DFT results

compound  symmetry  system  method  remark  result  experimental value
an O vacancy with added F near the interface of orthorhombic Hf0.5Zr0.5O2(100) on amorphous SiO2  -  0.3 Å into the orthorhombic Hf0.5Zr0.5O2 from interface 1  HSE06  one site in one model; not checked against measurements  passivation reaction energy (negative if exothermic) exchanging atoms with F2 molecules (Fermi level at mid-gap of orthorhombic Hf0.5Zr0.5O2) -4.21 eV; passivation reaction energy (negative if exothermic) from HF, releasing 1/2 H2 (Fermi level at mid-gap of orthorhombic Hf0.5Zr0.5O2) -1.30 eV  -
wz-AlN with a cation-site Ga concentration of 33.3%  -  stress-free, Al<sub>32</sub>Ga<sub>16</sub>N<sub>48</sub> SQS supercell, one configuration, monodomain  HSE06  not checked against measurements  piezoelectric tensor element e33 1.21 C/m2; piezoelectric tensor element e31 -0.53 C/m2; piezoelectric tensor element e15 -0.33 C/m2; thin-film piezoelectric stress constant e31,f (clamped) -0.85 C/m2  -
L12 Ag<sub>3</sub>In  -  orientation-averaged, single crystal, diffuse surface scattering (p = 0)  r2SCAN + SOC + a Boltzmann size-effect model  not checked against measurements; its bulk resistivity comes from a calculation that missed its lab check  resistivity of a 5 nm wide square wire at 295 K 24.3 μΩ cm; resistivity of a 10 nm wide square wire at 295 K 15.0 μΩ cm; resistivity of a 20 nm wide square wire at 295 K 10.3 μΩ cm; resistivity of a 50 nm wide square wire at 295 K 7.45 μΩ cm  -
the reaction CH3CHCHCCH* → CH3CCHCCH* + H* on Al/Ir-terminated IrAl(110)  -  -  harmonic transition-state theory on rev-vdW-DF2  this method missed its lab check on barriers  log₁₀ of the forward rate constant k<sub>f</sub> (s⁻¹) at 200 °C 6.4; log₁₀ of the forward rate constant k<sub>f</sub> (s⁻¹) at 300 °C 7.7; log₁₀ of the forward rate constant k<sub>f</sub> (s⁻¹) at 400 °C 8.6; log10 of the reverse rate coefficient in s⁻¹ per surface site at 300 °C, for unit coverages of the reacting species 4.3; log10 of the reactive uptake coefficient per gas-surface collision at T = 300 °C 0.0  -
alpha-quartz silicon dioxide  -  fluorine in an interstitial position, charge +1, atom: Si with 4 O at 1.58 to 1.79 Å, 2.6 Å from the defect  HSE06 ΔSCF on r2SCAN geometries  such values missed their lab check; metastable, as the same atoms form a lower defect; a lower, rearranged state exists; the frozen core may make Si's shifts 10 to 20% too large  Si 2p core-level binding energy shift from the defect-free crystal 1.92 eV  -
second transition state in the aqueous cleavage of the Si-O bond of Si(CH3)2(OH)-OSiH3 (a cluster model of a low-k organosilicate) by water  -  3 further explicit waters, in pure water, associative path; at this point: Si-O breaks and 2 H transfers  B3LYP-D4/C-PCM  -  d(Si–O) for the bond to the leaving group 1.988 Å; abs(ν<sub>imag</sub>) 466 1/cm  -
MgCp2 adsorbed on bare rutile TiO2(110)  -  coverage 0.87 per nm², intact  ωB97M-V//r2SCAN+rVV10  not checked against measurements; partly dissociated, with a bond stretched by over 18%; depends on the slab's thickness  adsorption energy E<sub>ads</sub> (negative = exothermic) -1.68 eV  -
AuAl  P2<sub>1</sub>/m  aluminum interstitial, most favourable hollow-site position identified, excluding dumbbell configurations, for the cell choice with β = 92°  PBEsol + dilute-defect thermodynamics  not checked against measurements  effective defect formation energy E<sub>f</sub>,eff from the local Arrhenius slope of concentration at 300 °C, stoichiometric compound 1.97 eV; apparent activation energy of defect formation at 300 °C for a 0.2 at.% Al excess 1.49 eV; apparent activation energy of defect formation at 300 °C for a 0.2 at.% Au excess 2.46 eV  -
adsorbed NH<sub>3</sub> on Ru(0001)  -  -  rev-vdW-DF2  -  nearest-neighbour N_ads–Ru_surf distance 2.20 Å; N–H bond length in the adsorbate 1.02 Å  -
elementary step CCCC* + * → CCC* + C* on Rh(111)  -  -  optB88-vdW//rev-vdW-DF2  the same calculation in rev-vdW-DF2 missed its lab check  activation energy (E<sub>a</sub>) relative to the adsorbed reactant state 1.26 eV  -
formation of rearranged CF<sub>3</sub>CHFCHF⁻ and neutral F by DEA to CF<sub>3</sub>CHFCHF<sub>2</sub> in the gas phase  -  parent molecule: 1,1,1,2,3,3-hexafluoropropane  B2GP-PLYP-D3(BJ)//ωB97X-D3(BJ)  not checked against measurements  thermochemical threshold E<sub>th</sub>(0 K) 2.19 eV  -
bare RuAl(110) surface  -  C atom (bonded to 2 O and C, and to Ru of the surface) of intact adsorbed CF3COOH, θ = 1.00 nm⁻²  r2SCAN on r2SCAN+rVV10 geometries  -  net Bader charge of the carbon atom in the ground state 1.00 e; Bader charge of C with the core hole (hole charge included) 0.06 e; change in adsorbate Bader electron population from the ground state to the core-hole state (overestimates electron transfer) 0.77  -
orthorhombic antipolar HfO<sub>2</sub> (space group No. 61, Pbca) containing magnesium on 3.12% of its cation sites and charge-balancing oxygen vacancies on 1.56% of its O sites  -  epitaxially strained to the (001) plane of the polar phase at +3% biaxial strain, in its own lowest-energy orientation, single Hf<sub>31</sub>MgO<sub>63</sub> SQS  HSE06 on r2SCAN+rVV10 geometries  not checked against measurements  theoretical band gap (counting any defect levels) 5.6 eV  -
gaseous GaMe2(acac)  -  name: (acetylacetonato)dimethylgallium  ωB97M-V without VV10//ωB97X-D3(BJ)  -  dipole moment μ 3.05 D  -
sinoite (disilicon dinitride oxide)  -  nitrogen–oxygen defect pair (N<sub>O</sub>–O<sub>N</sub>), C1-symmetric defect with net charge -2  PBEsol at r2SCAN's lattice  the structure may be metastable in r2SCAN  interatomic distance d_O–Si from the defect O, averaged over 2 adjacent Si atoms 1.817 Å  -
the gas-phase reaction TiCl3(OMe) → TiHCl3 + HCHO  -  -  transition-state theory on PBE0-D3(BJ)  not checked against measurements; the saddle lies below the separated products  log10 k∞ (s⁻¹) at 200 °C -16.7; log10 k∞ (s⁻¹) at 300 °C -11.3; log10 k∞ (s⁻¹) at 400 °C -7.6  -
polar orthorhombic (Pca21) ZrO2 with Mg on 3.12% of the cation sites and Nb on 6.25% of the cation sites  -  stress-free, one quasi-random Zr29Nb2MgO64 cell  HSE06  not checked against measurements  theoretical band gap (counting any defect levels) 4.8 eV  -
perovskite (SrTiO<sub>3</sub>)_8 cell with 1 H inserted interstitially and Y occupying 1 of the Ti positions  -  stress-free P1 cell, most stable ordering found, pseudocubic frame with a ≤ b ≤ c, single-domain state at 0 K, strain held fixed  PBEsol  the same calculation in r2SCAN+rVV10 missed its lab check; the field probably drives it into or near another form; the cell is polar, so this may be a frozen ferroelectric's response; omits the quantum motion that keeps real SrTiO3 non-polar  ΔD/(ε<sub>0</sub> ΔE) along b between E = ±1 MV/cm 150; polarization change ΔP along b under a field of 1 MV/cm applied in the stiffer sense 5.35 μC cm⁻²; energy-storage density W at E = 1 MV/cm (E ∥ b, stiffer polarity) 2.47 J/cm³; induced polarization ΔP at E = 1 MV/cm in the more polarizable sense of b 21.02 μC cm⁻²; stored energy density U under an electric field of 1 MV/cm in the more polarizable sense along b 10.44 J/cm³  -
gas-phase ion-pair formation e⁻ + AlH2(vinyl) → AlH2⁺ + C2H3⁻ + e⁻  -  -  r2SCAN-D4//ωB97X-D3(BJ)  not checked against measurements  thermochemical threshold E<sub>th</sub>(0 K) 10.41 eV  -
Ti–Sb pair (neutral atoms, isolated)  -  lowest-energy state found, with respect to the isolated atoms  scalar-relativistic CCSD(T)  not checked against measurements  interaction energy at a separation of 1.3 Å 50.40 eV; interaction energy at a separation of 1.4 Å 33.67 eV; interaction energy at a separation of 1.6 Å 14.65 eV; interaction energy at a separation of 2.4 Å -1.274 eV  -
an isolated pair of neutral Be and P atoms  -  lowest electronic state found, head-on collision, by centre-of-mass energy  scalar-relativistic PBE0  not checked against measurements  distance of closest approach at 1000 eV 0.2496 Å; distance of closest approach at 3000 eV 0.1324 Å  -
adsorbate-free cubic-phase TaN(100) with structural distortion  -  C atom (bonded to 3 H and C) of intact adsorbed EtOH, θ = 0.65 nm⁻²  RPBE ΔSCF on r2SCAN+rVV10 geometries  its lab check passed, but had no case like this; the thin slab distorts; the surface is metastable, as it has a lower form; the slab is probably too thin, so it may be 0.4 eV off; the hole is probably overscreened in this small cell  C 1s core-level binding energy relative to E<sub>F</sub> (calibrated against one experimental peak) 286.35 eV  -
epsilon-titanium dihydride  -  -  rev-vdW-DF2  -  volume 7 Å^3/atom  volume = 7.25 Å³/atom (diffraction)
TiN  Fm-3m  (100) surface, 16.9 Å slab, relaxed in the 1×1 cell, cut between atomic planes 2.12 Å apart, with Ti and N outermost on both sides, for the outermost N atom  r2SCAN  -  z − z<sub>bulk</sub> (z along the outward surface normal) 0.04 Å; lateral displacement relative to the bulk-terminated position 0.00 Å; q<sub>Bader</sub> -1.77 e; minimum N-Ti distance 2.122 Å  -